Calculated properties

At the r2SCAN level, Ba4As2HBr (R-3m) (+3% (0001) biaxial strain) (remark: without LO-TO splitting) shows a highest zone-center phonon frequency of 587 cm-1. According to r2SCAN, Zr2Ti2PbAs (I4mm) (at the lattice parameters of Zr2Ti2PbSb) (remark: without LO-TO splitting) has a highest zone-center phonon frequency of 275 cm-1. At the MACE-MPA-0 (machine-learned potential) level, Cs2KMoCl6 (Fm-3m) (remark: without LO-TO splitting) shows a highest zone-center phonon frequency of 289 cm-1. At the MACE-MPA-0 (machine-learned potential) level, Zr6ScGa2C3 (C2/m) (remark: without LO-TO splitting) shows a highest zone-center phonon frequency of 532 cm-1. According to GFN1-xTB (tight binding), Ag2MgI4 (P-42m) (remark: without LO-TO splitting) has a highest zone-center phonon frequency of 261 cm-1. According to PBEsol, HfTiGe4 (Amm2) (+1.2% (001) biaxial strain) (remark: without LO-TO splitting) has a highest zone-center phonon frequency of 248 cm-1. At the r2SCAN level, TaVCu6Zn4 (I4/mmm) (at a pressure of 20 GPa) (remark: without LO-TO splitting) shows a highest zone-center phonon frequency of 327 cm-1. At the r2SCAN level, Mg3HgTe4 (P-43m) (remark: without LO-TO splitting) shows a highest zone-center phonon frequency of 267 cm-1. According to HISS, Ni2TaAl3 (Cmmm) (remark: without LO-TO splitting) has a highest zone-center phonon frequency of 416 cm-1. At the HSE06 level, CuSnBi (P63mc) (at 1 GPa) (remark: doubtful: it relaxed to a cell whose proportions differ from the given one's by over 8%; without LO-TO splitting) shows a highest zone-center phonon frequency of 154 cm-1. At the PBEsol level, CdS (R3m) (remark: without LO-TO splitting) shows a highest zone-center phonon frequency of 294 cm-1. In the lab, CdS (F-43m) shows a highest zone-centre phonon of 246 cm⁻¹ (film, 4.1 nm, 100 K, in situ resonant Raman). According to PET-OMat-S (machine-learned potential), NbWRhCu (Pmm2) (remark: without LO-TO splitting) has a highest zone-center phonon frequency of 235 cm-1. According to PBEsol, RbBrF (I4/mmm) (remark: without LO-TO splitting) has a highest zone-center phonon frequency of 297 cm-1. According to r2SCAN, TaIrGe (F-43m) (-2% (110) biaxial strain) (remark: without LO-TO splitting) has a highest zone-center phonon frequency of 225 cm-1. At the r2SCAN level, SrLu2O4 (Fd-3m) (remark: without LO-TO splitting) shows a highest zone-center phonon frequency of 592 cm-1. At the PBEsol level, Ta2WMo3 (P4/mmm) (remark: without LO-TO splitting) shows a highest zone-center phonon frequency of 255 cm-1.